Simulation summary

CsTlF₂ (R3̄m)
functional: r²SCAN+rVV10
mass per unit volume: 6.63 g/cm³
decomposition energy (negative if stable): 45 meV per atom
cohesion energy: 3.59 eV/atom

BaFe(SO₄)₂ (C2/m), element: Fe
functional: PBEsol+U+V (U and V by linear response)
largest atomic magnetic moment from PBEsol+U+V: 3.44 Bohr magnetons

CdVAsO₆ (Cm)
functional: r²SCAN+rVV10
cell volume per atom: 11.8 A^3/atom

Sr₂Lu₂Hg₃O₈ (R3̄m)
functional: HSE
theoretical direct band gap: 3.88 eV

Y₄MnFe₃O₁₂ (P2₁/c)
functional: a study of an altermagnet's splitting in HSE06 (with r²SCAN's k-mesh correction)
remark: from a coarse k-mesh
HSE06-calculated average altermagnetic (AM) splitting of opposite-spin bands: 0.162 eV

Ba₂CuCrO₆ (P2)
functional: r²SCAN+U
mass per unit volume: 5.12 g/cm³
decomposition energy (negative if stable): 157 meV per atom

RbCaLuSe₃ (P3m1)
functional: r²SCAN+rVV10
magnetic moment: 0.00 μB per atom

FeOBr (Pca2₁)
functional: r²SCAN+rVV10
cell volume per atom: 21.5 A^3/atom

TlCu3S2 (R-3m)
functional: HSE
E_f: -0.32 eV/atom
measured: TlCu3S2 (C2/m): formation enthalpy = -145.8 kJ/mol (298 K, EMF)

Ti₂W₃As₄ (P4₂/m)
functional: r²SCAN
cell volume per atom: 17.3 A^3/atom

RaCaSn (Pnma)
functional: GGA-PBE
mass per unit volume: 5.28 g/cm³
cohesion energy: 2.74 eV/atom

AgCuF4 (P-1)
functional: r²SCAN
cell volume per atom: 13.3 A^3/atom

USb2 (P4/nmm)
functional: r²SCAN+rVV10
magnetic moment: 0.00 μB per atom

BiO₂ (C2/c)
functional: HSE06+D3
E_f: -0.99 eV/atom

Li₂V(PO₄)F₂ (P1), element: Li
functional: r²SCAN+U
mean binding energy of lithium in the compound: 4.22 eV/atom
average voltage for full Li extraction: 4.22 V
volume change upon lithium uptake relative to the lithium-free structure: 4.5 %
energy of the fully Li-extracted structure relative to competing phases: 86 meV per atom
theoretical gravimetric energy density (Li-ion cathode): 1143 Wh/kg

Sr4Zn2Sn3N8 (P-3m1)
functional: r²SCAN+rVV10
shear modulus of elasticity: 81 GPa
Young's modulus: 205 GPa

K3CaHP2O8 (C2/m)
functional: r²SCAN
magnetic moment: 0.00 μB per atom

Hf₂Co₂SbAs (I4̄2d)
functional: r²SCAN
cell volume per atom: 17.2 A^3/atom

Li₂CeCl₆ (P3̄1m)
functional: r²SCAN+rVV10
E_f: -2.20 eV/atom

AlSiSe (R3̄m)
functional: r²SCAN+rVV10
mass per unit volume: 3.17 g/cm³
cohesion energy: 4.33 eV/atom

Ca₃V₂O₈ (R3̄m)
functional: r²SCAN
cell volume per atom: 12.8 A^3/atom

chalcopyrite AgAlSe₂
functional: HSE
theoretical bandgap: 2.35 eV
measured: band gap = 2.55 eV

Li₂In₂SiS₆ (Cc)
functional: r²SCANh
theoretical direct band gap: 3.30 eV
mass per unit volume: 3.15 g/cm³
decomposition energy (negative if stable): -8 meV per atom
measured: band gap = 3.61 eV (powder), density = 3.203 g/cm³ (monoclinic, calculated from X-ray cell)

Cr₂VO₅ (P1̄), element: Cr
functional: PBEsol+U+V
mean U_LR: 6.77 eV
average metal–ligand intersite Hubbard V from linear response: 1.19 eV
d-state share of the valence band edge calculated with PBEsol+U+V: 29 %